Calculated properties

According to DFT (r2SCAN), tetragonal NaHf12Ru10Bi4 in P4/mmm has a volume per atom of 20.1 Å³/atom. According to r2SCAN+rVV10, hexagonal Cs2C9 in P6/mmm has a volume per atom of 13.0 Å³/atom. According to DFT (r2SCAN), rhombohedral CaTi4Ge3O12 in R-3 has a volume per atom of 13.1 Å³/atom. At the DFT (r2SCAN) level, CaHf8Zr12Nb6N27 in Fm-3m shows a volume per atom of 11.7 Å³/atom. At the rev-vdW-DF2 level, BiSeI in P3m1 shows a volume per atom of 34.6 Å³/atom. When BiSeI (Pnma) is measured, the volume is 32.34 Å³/atom (293 K, diffraction). According to r2SCAN+rVV10, tetragonal RbLi4AsI2 in P4/mmm has a volume per atom of 26.1 Å³/atom. According to hybrid DFT (HSE06), Ga4Ge3O12 in Pnma has a volume per atom of 11.6 Å³/atom. At the DFT (r2SCAN) level, face-centered cubic Pd (spin-restricted) shows a volume per atom of 14.9 Å³/atom. Experimentally, Pd (Fm-3m) has a volume of 14.71 Å³/atom (diffraction). At the DFT-PBEsol level, trigonal NiPt3Sn4 in P-3m1 shows a volume per atom of 19.2 Å³/atom. According to DFT (r2SCAN), monoclinic Ni6GaGe2Sb in P2_1/c has a volume per atom of 13.2 Å³/atom. According to r2SCAN+U, monoclinic ordered Ba1.75Sr0.25MnO3 in Pm has a volume per atom of 17.4 Å³/atom. At the DFT-PBEsol level, TlPa3O8 in R-3m shows a volume per atom of 14.8 Å³/atom.